Simulation summary

We ran r2SCAN+rVV10 on In3B4N4P3 (R3m) and found that its volume is 13 Å³ per atom.
When Ca3SO6 (R-3) is calculated with PBEsol, the elastic constant C33 is 244.1 GPa, the elastic constant C44 is 48.99 GPa, the Poisson's ratio (Hill average) is 0.326, the longitudinal speed of sound in a polycrystal is 7.527 km/s, the transverse speed of sound in a polycrystal is 3.821 km/s and the elastic Debye temperature is 570.6 K.
We ran r²SCAN on a sheet of As4S3Te3 (+3% biaxial strain in its plane) (remark: doubtful) and found that its ionization energy is 6.3 eV.
We ran r2SCAN+rVV10 on MgMnRu4Ga2 (P4/mmm) (under 5 GPa pressure) and found that its theoretical band gap is 0.0 eV.
When ScPt5As (P4/mmm) is calculated with HSE06, the density of states within about 0.2 eV of the Fermi level is 0.119 states/eV per atom.
When an ultrathin sheet of WMoO6 (in-plane εxx = εyy = +1%) is calculated with LDA (remark: doubtful), the ionization energy is 9.1 eV.
When Pt2Ni (Immm) (FM spin arrangement) is calculated with r²SCAN, the density of states within about 0.4 eV of the Fermi level is 1.101 states/eV per atom, the spin polarisation near the Fermi level is -48.04 % and the largest spin moment on one atom is 0.957 μB.
When RuIrCo (P3m1) (under 8 GPa pressure) is calculated with LAK, the density of states within about 0.2 eV of the Fermi level is 0.776 states/eV per atom, the spin polarisation near the Fermi level is -4.06 % and the largest spin moment on one atom is 2.188 μB.
When Sr2IrPt3Al4 (P-4m2) is calculated with vdW-DF-C09, the density of states within about 0.2 eV of the Fermi level is 0.428 states/eV per atom.
When Zr6OsNi (I4/mmm) is calculated with MACE-MPA-0 (machine-learned potential), the bulk modulus is 123 GPa.
When In3PAs2 (alloy, F-43m) is measured, the band gap is 0.7 eV (0 K, transmission edge and photoluminescence). We ran GW (G0W0 from r2SCAN) on In3PAs2 (I-4m2) and found that its theoretical band gap is 0.6 eV.
When FePt4Ni4 (I4/mmm) is calculated with SOGGA, the density of states within about 0.2 eV of the Fermi level is 0.955 states/eV per atom, the spin polarisation near the Fermi level is -26.85 % and the largest spin moment on one atom is 2.974 μB.
When Sc6As4TeS (C2/m) (+2% strain applied along the [001] axis) is calculated with r²SCAN, the theoretical band gap is 0.0 eV.
We ran MACE-MPA-0 (machine-learned potential) on Nb3ReS8 (P-6m2) (remark: doubtful: it includes the strain energy of another functional's geometry) and found that its formation energy is -0.8 eV per atom.
We ran r²SCAN on Be3ZnTe3S (R3m) and found that its volume is 22 Å³ per atom.
We ran HSE06+D3 on Kr (Im-3m) (remark: doubtful: two programs disagree under rVV10) and found that its volume is 55 Å³ per atom.
When VFe2C (Pna2_1) (-2.25% strain applied along the [100] axis) is calculated with PBEsol, the lattice constant a is 4.899 Å, the lattice constant b is 4.498 Å, the lattice constant c is 6.679 Å, the density is 7.883 g/cm³, the mean distance to the nearest neighbour is 1.965 Å and the shortest distance from C to its first shell of neighbours is 1.914 Å.
We ran PBEsol on RhPt8 (I4/mmm) (-1.5% uniaxial strain along [001]) and found that its density of states within about 0.2 eV of the Fermi level is 1.832 states/eV per atom, its energy relative to the unstrained cell is 1.681 meV/atom and its uniaxial stress, positive in tension is -2.559 GPa.
When Y2CoAgO6 (R-3) (with the lattice vectors of Y2CoCuO6) is calculated with evGW@r2SCAN (remark: doubtful), the theoretical band gap is 0.8 eV.
We ran PBEsol on Sc4Pd3In (R-3m) and found that its elastic constant C33 is 176.9 GPa, its elastic constant C44 is 31.98 GPa, its Poisson's ratio (Hill average) is 0.349, its longitudinal speed of sound in a polycrystal is 4.798 km/s, its transverse speed of sound in a polycrystal is 2.309 km/s and its elastic Debye temperature is 292.4 K.
When UO2Br (Cmcm) (+1.6% strain applied along the [100] axis) is calculated with HSE06+D3(BJ), the magnetic moment is 0.2 μB per atom.
When Sr4ZnCdSi4O2S12 (P-4) (+1% uniaxial strain along [100]) is calculated with r²SCAN (remark: doubtful), the hole mass (harmonic mean over directions) is 1.359 m_e.
When PbSiO3 (Pmmn) is calculated with SCAN, the median energy of the optical transitions is 7.439 eV.
When Sr3CaAg8 (C2) (under 1 GPa pressure) is calculated with PBEsol, the density of states within about 0.4 eV of the Fermi level is 0.386 states/eV per atom.
When CaCdMn8As4 (P2/m) is calculated with HSE12, the theoretical band gap is 0.0 eV.
When Mn3CdGe2 (P6/mmm) is calculated with r²SCAN (remark: doubtful), the formation energy is 0.0 eV per atom.
When RbCrSe2 (R-3m) (FM configuration) is calculated with HSEsol, the magnetic moment is 0.8 μB per atom.
When RhCu2 (Cmcm) is calculated with MACE-MPA-0 (machine-learned potential), the volume is 13 Å³ per atom.
When SrNi2GaAl (I-4m2) is calculated with OFR2, the density of states within about 0.2 eV of the Fermi level is 0.639 states/eV per atom.
When BePb3S2Se2 (R3m) is calculated with r²SCAN, the electron effective mass is 0.80 electron masses.
We ran PBEsol on Y2Co2CAl2 (C2/m) (with the lattice vectors of Y2Co2CSn2) and found that its mean distance to the nearest neighbour is 2.192 Å and its mean distance from the Al site to its 3 nearest neighbours is 2.408 Å.
We ran HSE06 on Al4BP5 (I-4m2) and found that its electron effective mass is 0.38 electron masses.